Within PBE+SOC, ZrMoN2 (P-3m1) (remark: doubtful) is found to have a density of states within about 0.2 eV of the Fermi level of 0.317 states/eV per atom.
SiGe (Ama2) (+0.8% uniaxial strain along [100]) was studied in r²SCAN, where its lowest optical phonon at the zone centre (negative if imaginary) equals 76.34 cm⁻¹.
AlGa₂NSb₂ (I-4m2) (+2% biaxial strain in the (110) plane, other dimensions held) was studied in PET-MAD-S 1.6 (machine-learned potential), where its energy relative to the unstrained cell equals 8.050 meV/atom and its mean in-plane stress, positive in tension equals 2.796 GPa.
Experiment gives TiBaO3 (Pm-3m) a density of 6.02 g/cm³ (cubic) and a = 4 Å (cubic perovskite, high-temperature paraelectric phase). cubic TiBaO₃ (Pm-3m) was studied in GGA-PBEsol, where its density equals 6.179 g/cm³, its mean distance to the nearest neighbour equals 2.151 Å, its lattice constant a equals 3.972 Å and its mean distance from the Ba site to its 12 nearest neighbours equals 2.809 Å.
MoWTe₄ (P-6m2) (+1.5% biaxial strain in the (0001) plane) was studied in rev-vdW-DF2, where its volume equals 26.0 Å³/atom.
Within AM05, PdPtSi₂ (Pmn2₁) is found to have a density of states within about 0.2 eV of the Fermi level of 0.230 states/eV per atom.
AlTa₃C₂ (P6₃/mmc) (+2% uniaxial strain along [1-100], other dimensions held) was studied in GGA-PBE, where its density of states within about 0.4 eV of the Fermi level equals 0.233 states/eV per atom, its energy relative to the unstrained cell equals 7.213 meV/atom and its uniaxial stress, positive in tension equals 8.317 GPa.
Within GFN1-xTB (tight binding), ZrWSe₄ (P3m1) (on the lattice of WPtSe4) is found to have a density of states within about 0.2 eV of the Fermi level of 0.506 states/eV per atom.
Measurements on TaLiO3 (rhombohedral, R3c) find a formation enthalpy of -1416 kJ/mol (powder, 298 K, oxide melt solution calorimetry with thermochemical cycle). TaLiO₃ (Pnma) was studied in GGA-PBE (remark: doubtful: it includes the strain energy of another functional's geometry), where its formation energy equals -2.60 eV/atom.
Within PET-OMat-S (machine-learned potential), BaSrTi2O6 (P4/mmm) (P4/mmm order with 33% unlike pairs) is found to have a volume of 12.7 Å³/atom.
Within revPBE, Bi₂GaIn (P-4m2) is found to have a calculated band gap of 0.00 eV.
ZrHfS₄ (P2/m) was studied in HSE06@PBE, where its calculated smallest direct gap equals 1.820 eV.
NaFeO2 (C2/m) (+1% biaxial strain in the (100) plane, other dimensions held) was studied in SevenNet-0+D3(BJ) (machine-learned potential), where its energy relative to the unstrained cell equals 1.812 meV/atom and its mean in-plane stress, positive in tension equals 2.660 GPa.
Within GW (G0W0 from PBEsol), Al₃P₂As (P3m1) is found to have a calculated band gap of 2.01 eV.
Within rSCAN, PtLiF₆ (R-3) is found to have a density of states within about 0.2 eV of the Fermi level of 0.974 states/eV per atom.
L10 CuNi (P4/mmm) (+0.5% uniaxial strain along [110]) was studied in GGA-PBEsol, where its mean Fermi velocity equals 2.822 10⁵ m/s, its energy relative to the unstrained cell equals 0.090 meV/atom and its uniaxial stress, positive in tension equals 0.530 GPa.